Simulation summary

| crystal | space group | system | theory | mean atomic volume [Å³ per atom] | experiment |
|---|---|---|---|---|---|
| ReMoS3Te | P3m1, no. 156 | at a pressure of 3 GPa | vdW-DF3-opt1 | 18.1 | - |
| LiTi2Ir3 | P4/mmm, no. 123 | - | SevenNet-l3i5 (machine-learned potential) | 14.4 | - |
| ordered Sc0.5In0.25Ga0.25N | P3m1, no. 156 | - | MACE-MPA-0+D3(BJ) (machine-learned potential) | 13.8 | - |
| YNiCuZn | R3m, no. 160 | - | r2SCAN | 16.9 | - |
| Ag2Pt5Cu | I4/mmm, no. 139 | - | PBEsol | 14.9 | - |
| ordered Ba0.5Sr0.5LaPt4 | Immm, no. 71 | - | BEEF-vdW | 24.8 | - |
| Mn3Co4Ge | I4/mmm | +0.8% biaxial strain in the (100) plane | r2SCAN | 11.6 | - |
| elemental silicon-III | - | - | vdW-DF2 | 19.8 | volume 18.26 Å³/atom (diffraction) |
| GaSb4P2As3 | Imm2 | - | PBEsol | 27.2 | - |
| NbMo2Si6 | C222, no. 21 | - | LDA | 13.5 | - |
| Hg3Sn2Se2Te3 | R3m | - | MACE-MPA-0 (machine-learned potential) | 28.6 | - |
| AlO (aluminium(II) oxide) | Immm, no. 71 | - | r2SCAN+D3(BJ)-ATM | 12.4 | - |
| Rb2PdH2 | I4/mmm, no. 139 | - | MS2 | 23.8 | - |
| Te2P2Se | C2/m, no. 12 | - | rVV10 | 25.6 | - |
| Si5C | I-4m2, no. 119 | (001) in-plane biaxial strain of +1.5% | PET-OMAD-S (machine-learned potential) | 16.6 | - |
| Fr2CsI3Cl6 | C2/m, no. 12 | - | MS0 | 38.1 | - |
| CaSn2Se3 | P-3m1, no. 164 | - | PET-OMAD-S (machine-learned potential) | 26.4 | - |
| BaSr3Mg2Sb4 | Cm | - | PBEsol | 34.3 | - |
| Cd5S2Te3 | I-4m2 | - | PBEsol | 30.1 | - |
| Ba2WAlO6 | Fm-3m, no. 225 | - | r2SCAN | 12.5 | - |
| BaPt3Ni2 | P6/mmm, no. 191 | - | OFR2 | 17.1 | - |
| quaternary Heusler MnCoNiSn | - | (001) in-plane biaxial strain of +1% | AM05 | 13.1 | - |
| LiSrRhF6 | P312 | - | r2SCAN | 13.8 | - |
| AgCu2AsS4 | Pmn21 | - | PBEsol | 18.9 | - |